We ran r2SCAN meta-GGA on Lu2YPt2 (C2/m) and found that its theoretical electronic band gap is 0.0 eV.
When bismuth iron oxide (BiFeO3) (P2/c, no. 13) is calculated with r2SCAN meta-GGA, the theoretical electronic band gap is 2.0 eV.
When Cu6TaVS8 (P-4m2, no. 115) is calculated with HSE06 hybrid DFT, the theoretical electronic band gap is 2.2 eV.
When germanium monoarsenide (GeAs) (P3m1, no. 156) is calculated with HSE06 hybrid DFT, the theoretical electronic band gap is 0.0 eV. Experimentally, GeAs (monoclinic layered, C2/m) has a band gap of 0.8 eV (single crystal, 77 K, scanning tunnelling spectroscopy).
When Eu(PF6)F (R3) is calculated with r2SCAN+rVV10, the theoretical electronic band gap is 1.1 eV.
When Cs2AgCrCl6 (P-3m1, no. 164) is calculated with r2SCAN+U+rVV10, the theoretical electronic band gap is 1.9 eV.
When HgP2N4 (I-4) is calculated with HSE06 hybrid DFT, the theoretical electronic band gap is 3.6 eV.
When aluminium antimonate (AlSbO4) (Cmmm, no. 65) is calculated with HSE06 hybrid DFT, the theoretical electronic band gap is 3.8 eV.